First-principles data

Compound, Space group, System, Theory, Result, expt.
Zr2Ru3In, P4/mmm, "neutral C interstitial, 24-atom cell, from the pure elements", DFT-PBEsol, energy of formation 0.9 eV, -
HfRh3Ge2, "P6_3/mmc, no. 194", "Ta atom occupying a Hf lattice site, 1 out of 6", MS-PBEl, DOS within ~0.4 eV of EF 0.314 states/eV per atom, -
Ga4Al4NP7, "P1, no. 1", "Zn atom occupying a Ga lattice site (site 1 of 4), 1 out of 8", DFT-HSE06, theoretical maximum gap around the Fermi energy 0.793 eV; theoretical electronic gap between occupied and empty levels 0.000 eV, -
PdTe (palladium monotelluride), "R3m, no. 160", "(11-20) surface, film thickness 16.6 Å", DFT-r2SCAN, theoretical energy band gap 0.0 eV, "bulk PdTe (P63/mmc): band gap 0 eV (a metal, no gap)"